Computed values

r2SCAN meta-GGA gives Mn<sub>3</sub>Cr<sub>2</sub>As<sub>3</sub> (I4/mmm, No. 139) an average volume per atom of 17 A^3/atom.

r2SCAN meta-GGA gives Cu<sub>2</sub>LaO<sub>4</sub> (Cmmm, No. 65) an average volume per atom of 13 A^3/atom.

r2SCAN meta-GGA gives ZnAg<sub>2</sub>SiO<sub>4</sub> (I-4, No. 82) an average volume per atom of 13 A^3/atom. In experiments on ZnAg2SiO4 (Pc), the volume is 12.98 Å³/atom (diffraction).

r2SCAN meta-GGA gives NiKF<sub>5</sub> (P2<sub>1</sub>2<sub>1</sub>2<sub>1</sub>, No. 19) an average volume per atom of 14 A^3/atom.

r2SCAN meta-GGA predicts that TiSe (titanium monoselenide) (P6<sub>3</sub>/mmc, No. 194) has an average volume per atom of 17 A^3/atom. Experiment gives TiSe (Pnma) a volume of 17.56 Å³/atom (diffraction).

r2SCAN meta-GGA gives LiZnTiVN4 (Pc) an average volume per atom of 12 A^3/atom.

r2SCAN meta-GGA gives NiNdSb<sub>2</sub> (P4/nmm, No. 129) an average volume per atom of 24 A^3/atom.

r2SCAN meta-GGA predicts that Sc<sub>6</sub>LuSe<sub>8</sub> (Fm-3m, No. 225) has an average volume per atom of 22 A^3/atom.

vdW-DF-cx predicts that Pb<sub>2</sub>S<sub>3</sub> (R-3m, No. 166) has an average volume per atom of 24 A^3/atom.

r2SCAN+rVV10 predicts that BiGeC2NH8S4 (P21) has an average volume per atom of 14 A^3/atom.

vdW-DF-cx predicts that 1T-hafnium disulphide (P-3m1, No. 164) has an average volume per atom of 22 A^3/atom.

r2SCAN+rVV10 predicts that NbAgCs<sub>2</sub>Te<sub>4</sub> (C2, No. 5) has an average volume per atom of 40 A^3/atom.

HSE06 hybrid DFT predicts that Al<sub>4</sub>MnP<sub>4</sub>Se (R3m, No. 160) has an average volume per atom of 21 A^3/atom.

r2SCAN+rVV10 gives NiCs<sub>2</sub>Te<sub>2</sub> (C2, No. 5) an average volume per atom of 40 A^3/atom.

r2SCAN meta-GGA predicts that Pd<sub>3</sub>NaSe<sub>4</sub> (Pm-3n, No. 223) has an average volume per atom of 21 A^3/atom.

r2SCAN+rVV10 gives NbBi2 (I4/mcm) an average volume per atom of 24 A^3/atom.

r2SCAN+U gives Mn<sub>5</sub>Zn<sub>3</sub>O<sub>8</sub> (P1, No. 1) an average volume per atom of 13 A^3/atom.

r2SCAN meta-GGA gives Ta<sub>6</sub>HfO<sub>12</sub> (Imm2, No. 44) an average volume per atom of 12 A^3/atom.

r2SCAN+U predicts that Cu<sub>2</sub>Lu<sub>2</sub>O<sub>5</sub> (Pna2<sub>1</sub>, No. 33) has an average volume per atom of 12 A^3/atom. In the lab, it shows a volume of 12.50 Å³/atom (diffraction).

r2SCAN meta-GGA gives IrLaSb<sub>3</sub> (Pbcm, No. 57) an average volume per atom of 26 A^3/atom.

r2SCAN+D4 gives C<sub>12</sub>H<sub>14</sub>BN (P1, No. 1) an average volume per atom of 9 A^3/atom.

r2SCAN meta-GGA gives SrTe<sub>3</sub>O<sub>8</sub> (P4<sub>2</sub>/m, No. 84) an average volume per atom of 13 A^3/atom. When it is measured, the volume is 13.15 Å³/atom (295 K, diffraction).

r2SCAN+rVV10 gives Ir<sub>2</sub>Te<sub>5</sub> (Pnnm, No. 58) an average volume per atom of 25 A^3/atom.

r2SCAN+U gives K2Ti4O9 (C2/m) an average volume per atom of 13 A^3/atom.

r2SCAN+rVV10 predicts that Zr<sub>2</sub>S<sub>3</sub> (R-3m, No. 166) has an average volume per atom of 21 A^3/atom.

r2SCAN+rVV10 gives Y<sub>3</sub>SiSe<sub>2</sub> (Immm, No. 71) an average volume per atom of 24 A^3/atom.

rev-vdW-DF2 predicts that Bi2Ga2Te5 (P-3m1) has an average volume per atom of 33 A^3/atom.

r2SCAN meta-GGA gives Pt<sub>2</sub>SiS<sub>2</sub> (Pbcn, No. 60) an average volume per atom of 17 A^3/atom.

r2SCANh predicts that Cu2AuTaTe4 (P-42m) has an average volume per atom of 28 A^3/atom.

r2SCAN meta-GGA predicts that CdCa<sub>4</sub>O<sub>5</sub> (I4/m, No. 87) has an average volume per atom of 14 A^3/atom.

r2SCAN meta-GGA gives Bi<sub>2</sub>ZnBa (I4/mmm, No. 139) an average volume per atom of 32 A^3/atom.

r2SCAN+rVV10 predicts that BaCN<sub>2</sub> (barium cyanamide) (Pnma, No. 62) has an average volume per atom of 19 A^3/atom.